Computed values

We ran HSE06 on KLaGeS4 [P21] and found that its theoretical smallest direct gap is 3.51 eV. In the lab, it shows a band gap of 3.4 eV (monoclinic). When HfTiOs2 [P4/mmm] is calculated with r²SCAN, the density is 15.85 g/cm³, the energy above the convex hull of competing phases is 50 meV per atom, the energy of cohesion is 7.56 eV per atom and the density of states at the Fermi energy is 0.16 per eV per atom. We ran HSE06 with spin-orbit coupling on Ca2Sc2Pb2O [I4/mmm] and found that its HSE06 band gap including spin–orbit coupling is 0.00 eV. When triclinic TaSbO₄ [P1̄] is calculated with r²SCAN, the theoretical smallest direct gap is 3.05 eV. In experiments on TaSbO4 (Pna21), the band gap is 3.7 eV (powder, diffuse reflectance). We ran r²SCAN on tetragonal bismuth titanate and found that its density is 8.18 g/cm³, its energy above the convex hull of competing phases is 58 meV per atom and its energy of cohesion is 5.25 eV per atom. In the lab, it shows a density of 7.96 g/cm³ (tetragonal). We ran r²SCAN, of the electrons alone, at long wavelengths on cubic Ga₄GeS₄ [Pa3̄] and found that its refractive index is 2.734 and its optical birefringence is 0.000. We ran HSE06+D3 on LiOH [P4/nmm] and found that its theoretical smallest direct gap is 6.29 eV, its density is 1.62 g/cm³ and its energy above the convex hull of competing phases is 12 meV per atom. In experiments on it, the density is 1430 kg/m³, or 1.43 g/cm³. We ran HSE06+D3 on hexagonal molybdenum sulfide selenide (MoSeS) [P6̄m2] and found that its E_form is -0.85 eV per atom. When Pt2As3P [R-3] is calculated with r²SCAN, the theoretical bandgap energy is 0.47 eV. We ran r²SCAN on tetragonal NaZnVO₄ [I4̄] and found that its electronic dielectric constant is 3.06, its frequency of the softest optical mode at the Brillouin-zone center is 128 cm-1, its maximum phonon frequency ω_max at Γ (with NAC) is 917 cm-1 and its average polar-mode frequency ⟨ω⟩ is 206 cm-1. When tetragonal Na₂Li₇As₃ [I4/mmm] is calculated with PBEsol, the theoretical bandgap energy is 0.91 eV. When trigonal Eu₂SnBr₆ [P3̄m1] is calculated with r²SCAN+rVV10, the density is 5.21 g/cm³, the energy above the convex hull of competing phases is 49 meV per atom and the energy of cohesion is 3.69 eV per atom.